Ca$_{2}$SeH$_{2}$ [P$\bar{3}$m1] / BEEF-vdW / Debye characteristic temperature from elastic data: 396.9 K
Sc$_{6}$AsPS$_{4}$ [C2/m] / DFT-LDA / density of states within about 0.4 eV of the Fermi energy: 0.458 states/eV per atom
Nb-Ag compound Nb$_{8}$Ag [I4/mmm], +0.5% biaxial strain in the (001) plane / r2SCAN meta-GGA / V/N: 18.1 Å³ per atom
lutetium lead oxide Lu$_{2}$Pb$_{2}$O$_{7}$ [Fd$\bar{3}$m], on the lattice of Lu2Sn2O7 / optB88-vdW / theoretical minimum direct band gap: 1.404 eV
TaCoSn [F-43m], on the lattice of VCoSn / DFT (PBEsol) / lowest optical phonon frequency at Γ (imaginary shown as negative): 214.0 cm^-1
cristobalite-type GeO$_{2}$ [P4$_{1}$2$_{1}$2] / revM06 / theoretical bandgap energy: 7.64 eV; vs measured: GeO2 (rutile, P42/mnm): band gap 4.68 eV (10 K, optical absorption)
ordered In$_{0.25}$Al$_{0.75}$P$_{0.5}$Sb$_{0.5}$ [Cm] / SevenNet-0 (machine-learned potential) / V/N: 26.4 Å³ per atom
rubidium iridium sulfide RbIrS$_{2}$ [R3m] / DFT (PBEsol) / theoretical bandgap energy: 1.17 eV
ordered CuIn$_{0.5}$Ga$_{0.5}$Se$_{2}$ [I$\bar{4}$2m] / DFT-LDA (remark: doubtful: it includes the strain energy of another functional's geometry) / formation energy per atom: -0.38 eV atom⁻¹
Ca-Mg-La compound CaMgLa$_{2}$ [Pmm2] / DFT-LDA / theoretical bandgap energy: 0.00 eV
Ru2Pt [P-62m] / HISS / density of states within about 0.2 eV of the Fermi energy: 0.942 states/eV per atom
PbB$_{2}$S$_{4}$ [I422] / r2SCAN meta-GGA / static dielectric constant: 25.9
Sr-Mg-In-Sn compound SrMg$_{2}$InSn [I4mm], +5.4% shear strain between [110] and [001] / MS1 / density of states within about 0.2 eV of the Fermi energy: 0.266 states/eV per atom / total energy per atom referenced to zero strain: 8.256 meV atom⁻¹ / τ: 1.716 GPa
tungsten cobalt boride WCo$_{2}$B$_{4}$ [Immm] / PET-OMat-S (machine-learned potential) / V/N: 8.3 Å³ per atom
ScGeSb [P4/nmm] / r2SCAN+rVV10 / formation energy per atom: -0.57 eV atom⁻¹
half-Heusler LiMgBi / PET-OMAD-S (machine-learned potential) / longitudinal wave speed c$_{L}$ in a polycrystal: 3.355 km s⁻¹ / transverse wave speed c$_{T}$ in a polycrystalline solid: 2.004 km s⁻¹ / Debye characteristic temperature from elastic data: 223.9 K